At the vdW-DF2 level, Li4AgCuBi2 [R3m] (remark: doubtful) shows a N(E) within ~0.4 eV of E_F of 0.092 states/eV per atom.

At the LDA level, SnCSi4 [Cm] shows a N(E) within ~0.4 eV of E_F of 0.161 states/eV per atom.

According to PBE, Fe [I4/mmm] has a N(E) within ~0.4 eV of E_F of 1.277 states/eV per atom and a maximum local spin moment of 1.574 Bohr magnetons. In the lab, Fe (γ (fcc), Fm-3m) shows an ordered moment of 0.7 μB (for Fe, approximate, metastable γ-Fe at low temperature).

At the rSCAN level, Pd_Ru in Ru2IrAg [Pmmm] (25% Pd) shows a N(E) within ~0.4 eV of E_F of 1.090 states/eV per atom.

At the PBEsol level, Cl_C (site 3 of 4) in TiHfCN [Pm] (12.5% Cl) shows a N(E) within ~0.4 eV of E_F of 0.323 states/eV per atom.

According to LDA, TiMoC [P3m1] has a N(E) within ~0.4 eV of E_F of 0.620 states/eV per atom.

At the PBEsol level, Ta_V in HfVMo2 [P2/m] (25% Ta) shows a N(E) within ~0.4 eV of E_F of 1.004 states/eV per atom.

At the PBEsol level, Zn substituting for Al (site 1 of 2) in NbWMo2Ru2Al2 [P-4m2] (12.5% Zn) shows a N(E) within ~0.4 eV of E_F of 0.907 states/eV per atom.

At the r²SCAN+rVV10+SOC level, Sn_Ga in InGaPSb [P3m1] (under +2% of biaxial strain in the (0001) plane (on the ordered crystal's own axes), 1 in 9) shows a N(E) within ~0.4 eV of E_F of 0.170 states/eV per atom.

According to LDA, Ga_Ir in rutile IrO2 (1 in 8) has a N(E) within ~0.4 eV of E_F of 0.446 states/eV per atom.

At the PBEsol level, Vac_Sn^0 (next to 1 Si and 3 Sn) in Sn2GeSi [R3m] (28-atom cell) shows a N(E) within ~0.4 eV of E_F of 0.265 states/eV per atom.

At the PBE level, Si_Bi in CuBi [P63/mmc] (1 in 16) (remark: doubtful: the average over energy may be far from the value at the Fermi level itself, and can even change the other way) shows a N(E) within ~0.4 eV of E_F of 0.387 states/eV per atom.

According to r2SCAN, Cu_W in W [Im-3m] (1 in 32) has a N(E) within ~0.4 eV of E_F of 0.428 states/eV per atom.

At the PBE level, PtPdSi [F-43m] shows a N(E) within ~0.4 eV of E_F of 0.390 states/eV per atom.

According to RPBE, BaPbNb2O6 [P4/mmm] has a N(E) within ~0.4 eV of E_F of 0.281 states/eV per atom.

According to PBE, WCo3 [Pmmm] has a N(E) within ~0.4 eV of E_F of 1.059 states/eV per atom, a spin polarisation of the electronic states near the Fermi level of -26.24 % and a maximum local spin moment of 1.441 Bohr magnetons.

At the revPBE level, Ta_Hf (site 1 of 2) in Hf3W3C5 [Cm] (11.1% Ta) shows a N(E) within ~0.4 eV of E_F of 0.357 states/eV per atom.

According to SCAN, Ge_Si in HfVSi [P4/nmm] (1 in 8) has a N(E) within ~0.4 eV of E_F of 0.455 states/eV per atom.

According to r²SCAN+rVV10, a neutral H interstitial in Ti2SSe3 [P3m1] (24-atom cell) has a N(E) within ~0.4 eV of E_F of 0.286 states/eV per atom.

At the PBEsol level, As_P (site 7 of 8) in YTh3P8 [Pm] (1 in 16) shows a N(E) within ~0.4 eV of E_F of 0.388 states/eV per atom.

At the optB88-vdW level, fcc Co shows a N(E) within ~0.4 eV of E_F of 1.194 states/eV per atom, a spin polarisation of the electronic states near the Fermi level of -63.98 %, an arithmetic mean of the Voigt and Reuss shear moduli of 96.75 GPa, a VRH-averaged elastic modulus E of 251.6 GPa, a C11 of 286.4 GPa and a C12 of 171.3 GPa. In experiments on it, the Young's modulus is 199.7 GPa (β (fcc), 298 K), the C11 is 225 GPa (298 K) and the C12 is 160 GPa (298 K). In experiments on Co (ε, hexagonal, P63/mmc), the shear modulus is 76 GPa.

At the r²SCAN+D4 level, Hg substituting for Al (next to 8 Al and 4 Cu) in Al2Cu [Cmcm] (1 in 24) shows a N(E) within ~0.4 eV of E_F of 0.308 states/eV per atom.

According to PBE, O substituting for C in Hf3CN2 [P-3m1] (1 in 4) has a N(E) within ~0.4 eV of E_F of 0.278 states/eV per atom.

According to PBE, Pt4Ni4Ge3Si5 [Pm] has a N(E) within ~0.4 eV of E_F of 0.281 states/eV per atom.